{"compound": "Ba2Cu2Cd2Te5", "space_group": "P1", "system": "at 1 GPa", "method": "DFT (PBEsol)", "hole effective mass mh* harmonically averaged over directions [m_0]": 0.351}
{"compound": "Al2O6Te", "space_group": "P-31m", "system": "-3% biaxial strain in the (11-20) plane", "method": "hybrid DFT (HSE06)", "unit cell dimension a [Å]": 4.670, "cell length c [Å]": 4.100, "calculated density [g/cm3]": 5.811, "mean distance to the closest neighbouring atom [Å]": 1.847, "shortest Al–neighbor distance in the first coordination shell [Å]": 1.837, "distance from aluminum to the furthest atom in its first coordination sphere [Å]": 1.897}
{"compound": "Al6HfSc2Zr3", "space_group": "Imm2", "system": "Imm2 order with 67% unlike pairs", "method": "PET-MAD-S 1.6 (machine-learned potential)", "energy measured from that of the Imm2 ordering with an unlike-pair fraction of 33% [meV/atom]": -4.499}
{"compound": "Ba2Nb5O9", "space_group": "P4/mmm", "system": "+2.25% biaxial strain in the (100) plane", "method": "DFT (r2SCAN)", "density of states within about 0.4 eV of the Fermi energy [states/eV per atom]": 0.183, "strain energy per atom [meV/atom]": 16.30, "average of the two in-plane principal stresses (tension taken as positive) [GPa]": 8.240}
{"compound": "V3Mo4", "space_group": "I4/mmm", "system": "+0.75% biaxial strain in the (110) plane", "method": "DFT (r2SCAN)", "density of states within about 0.2 eV of the Fermi energy [states/eV per atom]": 0.602, "strain energy per atom [meV/atom]": 1.669, "average of the two in-plane principal stresses (tension taken as positive) [GPa]": 2.447}
{"compound": "CoCrPd6", "space_group": "P4/mmm", "method": "PBEsol+DMFT", "remark": "not the ground state", "calculated band-gap energy [eV]": 0.0}
{"compound": "PtZn7", "space_group": "Fm-3m", "system": "+1.5% biaxial strain in the (110) plane", "method": "DFT (PBEsol)", "remark": "doubtful: the k-mesh, or the interpolation on it, may be too coarse", "strain energy per atom [meV/atom]": 3.073, "average of the two in-plane principal stresses (tension taken as positive) [GPa]": 2.739}
{"compound": "C20H8S2", "space_group": "P21/c", "system": "at 1.5 GPa", "method": "r2SCAN+D3(BJ)", "lowest Γ-point phonon frequency excluding acoustic modes (imaginary reported as negative) [1/cm]": 47.36}
{"compound": "ZrTi2VC4", "space_group": "C2/m", "method": "DFT (PBEsol)", "volume [Å³ per atom]": 10}
{"compound": "Rb3SbO4", "space_group": "Imm2", "system": "on the lattice of Cs3SbO4", "method": "DFT (PBEsol)", "hole effective mass mh* harmonically averaged over directions [m_0]": 3.959}
{"compound": "Br2HfI4In2", "space_group": "C2/m", "system": "+1.5% biaxial strain in the (100) plane", "method": "MACE-MPA-0 (machine-learned potential)", "strain energy per atom [meV/atom]": 0.789, "average of the two in-plane principal stresses (tension taken as positive) [GPa]": 0.183}
{"compound": "Al5TiZn2", "space_group": "C2/m", "method": "PBEsol+DMFT", "calculated band-gap energy [eV]": 0.0}
{"compound": "Mg2MnO6W", "space_group": "P21/c", "method": "DFT (PBEsol)", "volume [Å³ per atom]": 10}
{"compound": "Mn4FeAl2O", "space_group": "P-3m1", "method": "PBEsol+DMFT", "largest long-lived d-shell local moment in the paramagnetic state [μB]": 3.139, "largest instantaneous d-electron local moment [μB]": 3.432}
{"compound": "CaO4Zn3", "space_group": "Cm", "method": "SevenNet-0+D3(BJ) (machine-learned potential)", "volume [Å³ per atom]": 13}
{"compound": "BCuHgSe4Zn", "space_group": "I-4", "system": "+1% uniaxial strain along [100], other dimensions held", "method": "hybrid DFT (HSE06)", "mean distance to the closest neighbouring atom [Å]": 2.251, "shortest Se–neighbor distance in the first coordination shell [Å]": 2.079, "distance from selenium to the furthest atom in its first coordination sphere [Å]": 2.079}
{"compound": "Ba3Pd4SrTe4", "space_group": "C2", "system": "-0.75% biaxial strain in the (010) plane", "method": "DFT (PBEsol)", "strain energy per atom [meV/atom]": 1.098, "average of the two in-plane principal stresses (tension taken as positive) [GPa]": -0.723}
{"compound": "Pt2GaS3", "space_group": "Cm", "method": "DFT (r2SCAN)", "Pt-site bond length averaged over the 4 nearest neighbours [Å]": 2.424}
{"compound": "BaSrCrSnO6", "space_group": "F-43m", "system": "-1.5% biaxial strain in the (001) plane", "method": "DFT (r2SCAN)", "net magnetic moment μ [μB per atom]": 0.2}
{"compound": "As4CaMg5", "space_group": "P-3m1", "system": "+2% biaxial strain in the (0001) plane, other dimensions held", "method": "DFT (r2SCAN)", "hole effective mass mh* harmonically averaged over directions [m_0]": 0.256, "strain energy per atom [meV/atom]": 8.062, "average of the two in-plane principal stresses (tension taken as positive) [GPa]": 2.820}
{"compound": "C2H6N4Se2", "space_group": "P21/c", "method": "BEEF-vdW", "calculated band-gap energy [eV]": 1.5}
{"compound": "C2H7NS", "space_group": "Cc", "system": "at 4.5 GPa", "method": "HSE06+D3", "remark": "doubtful: two programs disagree under rVV10", "unit-cell edge length b [Å]": 7.837, "cell length c [Å]": 8.843, "measured": "C2H7NS (Cc): a = 5.187, b = 9.311, c = 8.847 Å (193 K, X-ray diffraction, on the paper's own axes)"}
{"compound": "Ba2IrO4", "space_group": "I4/mmm", "system": "+2% biaxial strain in the (001) plane, other dimensions held", "method": "r2SCAN+SOC", "density of states within about 0.2 eV of the Fermi energy [states/eV per atom]": 0.480, "strain energy per atom [meV/atom]": 11.72, "average of the two in-plane principal stresses (tension taken as positive) [GPa]": 5.675}
{"compound": "C4H14I2CoN2O6", "space_group": "P21/c", "method": "DFT (PBEsol)", "θD from elastic constants [K]": 233.8}
{"compound": "manganese diphosphide", "space_group": "P6/mmm", "method": "DFT (LDA)", "remark": "not the ground state", "density of states within about 0.4 eV of the Fermi energy [states/eV per atom]": 0.942, "highest spin magnetic moment among all atomic sites [μB]": 2.577}
{"compound": "Al3AsInP2Sb", "space_group": "Cm", "system": "-1% biaxial strain in the (100) plane", "method": "hybrid DFT (HSE06)", "distance from arsenic to the furthest atom in its first coordination sphere [Å]": 2.482, "out-of-plane strain normal to (100) [%]": 0.526}
{"compound": "AlFeSn", "space_group": "I4mm", "method": "WC", "net magnetic moment μ [μB per atom]": 0.3}
{"compound": "fcc cobalt", "method": "DFT (r2SCAN)", "net magnetic moment μ [μB per atom]": 1.8, "measured": "saturation moment per atom = 1.7 μB (close-packed cubic)"}
{"compound": "Mg2Al2Se3Te2", "space_group": "P-3m1", "method": "HSE06+D3", "calculated minimum direct band gap [eV]": 3.014}
{"compound": "Fe2InO6Ta", "space_group": "R3", "method": "r2SCAN-L", "density of states within about 0.2 eV of the Fermi energy [states/eV per atom]": 1.185, "spin polarization P close to the Fermi level [%]": -14.32, "highest spin magnetic moment among all atomic sites [μB]": 3.570}
{"compound": "C7H7ClO4", "space_group": "P-1", "method": "HSE06+D3(BJ)", "calculated minimum direct band gap [eV]": 3.940}
{"compound": "FeNi2V", "space_group": "P4/mmm", "system": "+1% biaxial strain in the (001) plane, other dimensions held", "method": "PET-OMat-S (machine-learned potential)", "strain energy per atom [meV/atom]": 2.641, "average of the two in-plane principal stresses (tension taken as positive) [GPa]": 3.702}